First-principles data

Crystal & Space group & lab value & Theory & E$_{f}$ [eV/atom] \\
\hline
MnP-type PtSi & - & formation enthalpy = -120 kJ/mol, or -0.62 eV/atom (298.15 K) & PBE+D3 & -0.71 \\
YAuGe (yttrium gold germanide) & P6$_{3}$mc & - & revTPSS & -0.89 \\
cubic perovskite RbCoF$_{3}$ & - & - & MS2 & -2.35 \\
ZrB12 & Fm-3m & - & HSE06+D3 & -0.25 \\
WOCl$_{4}$ & I4 & formation enthalpy = -671.1 kJ/mol (298.15 K) & optB88-vdW & -1.45 \\
Hf$_{2}$Au intermetallic & I4/mmm & - & OFR2 & -0.44 \\
CsTmCdTe$_{3}$ (cesium thulium cadmium telluride) & Cmcm & - & vdW-DF3-opt2 & -1.07 \\
Ba$_{3}$Er$_{2}$P$_{4}$S$_{16}$ & Pbcn & - & hybrid DFT (HSE06) & -1.32 \\
Cs$_{2}$W$_{3}$O$_{9}$(TeO$_{3}$) & P6$_{3}$ & - & r2SCANh & -2.16 \\
SrFe$_{2}$As$_{2}$ (strontium iron arsenide) & I4/mmm & - & MS2 & -0.56 \\
D03 Mn$_{3}$Si & - & formation enthalpy = -137 kJ/mol, or -0.356 eV/atom (298 K) & rVV10 & -0.30 \\
C15 LuRh$_{2}$ & - & - & MS2 & -0.70 \\
fluorite-type TiH$_{2}$ & - & formation enthalpy = -144 kJ/mol (cubic, 298 K) & DFT (r2SCAN) & -0.54 \\
lillianite (Pb$_{3}$Bi$_{2}$S$_{6}$) & - & - & DFT-PBE & -0.45 \\
Sb$_{2}$O$_{5}$ & C2/c & formation enthalpy = -230 kcal/mol (298 K) & PBE0 & -1.26 \\
InPS4 & I-4 & - & HSEsol & -0.47 \\